Calculated properties

[r2SCAN] Ti4SSe7 (No. 6), As at the Se position (AsSe) (site 7 of 7), 1 out of 28 (remark: doubtful: it includes the strain energy of another functional's geometry): substitution energy = 1.1 eV
[PBEsol] (110) Au2CuSn surface (No. 99), film thickness 7.5 Å: surface energy = 0.7 J/m²
[PBEsol] Cd2SnO4 (Pbam), (010) surface, 10.0 Å film: calculated band gap = 0.7 eV
[PBE] (010) CoNiB2 surface (No. 26), film thickness 11.7 Å: calculated band gap = 0.0 eV
[r2SCAN+D3(BJ)] Ti2Te2P (No. 166), 2D sheet, 2 monolayers: density of states within about 0.2 eV of the Fermi level = 0.396 states/eV per atom
[PBEsol] (110) SrZn2Ag surface (No. 123), film thickness 9.7 Å: density of states within about 0.2 eV of the Fermi level = 0.555 states/eV per atom
[HSE06] CdMnBr2Cl2, 2D sheet: net moment = 0.8 μB per atom
[PBE] VGe2Sb (No. 160): density of states within about 0.2 eV of the Fermi level = 0.751 states/eV per atom, mean Fermi velocity = 2.508 10⁵ m/s
[LDA] ZrTiNO (R3m), neutral Ti vacancy, 28-atom cell, from the pure elements (remark: doubtful: it includes the strain energy of another functional's geometry): defect formation energy = 1.7 eV
[PBEsol] (010) tantalum(V) oxide surface (No. 65), film thickness 6.5 Å: surface energy = 0.8 J/m²
[LDA] WMoTe4 (C2/m), sheet, 1 layer: calculated band gap = 1.1 eV
[LDA] MgAg (No. 221): lattice constant a = 3.240 Å, density = 6.454 g/cm³, mean distance to the nearest neighbour = 2.806 Å, shortest distance between two atoms = 2.806 Å [experimental value: a = 3.28 Å (diffraction), density = 6.089 g/cm³ (beta', single crystal, 150 K)]
[PBE] ScAlAs2 (R-3m): density of states within about 0.2 eV of the Fermi level = 0.193 states/eV per atom, mean Fermi velocity = 4.766 10⁵ m/s
[PBE+D3] magnesium metagermanate (No. 12), neutral Mg vacancy (VMg), pure-element reservoirs, 30-atom supercell (remark: doubtful: it includes the strain energy of another functional's geometry): defect formation energy = 9.9 eV
[PBE] Sn3PbF8 (No. 221) (remark: doubtful: it includes the strain energy of another functional's geometry): energy of mixing from PbF2 and SnF2 in the Fm-3m structure = 0.429 meV/atom
[PBE+D3(BJ)] HfZrBr8 (No. 3), neutral Br interstitial (Br_i), 30 atoms/cell: net spin moment of the cell = 1 μB, largest spin moment on one atom = 0.326 μB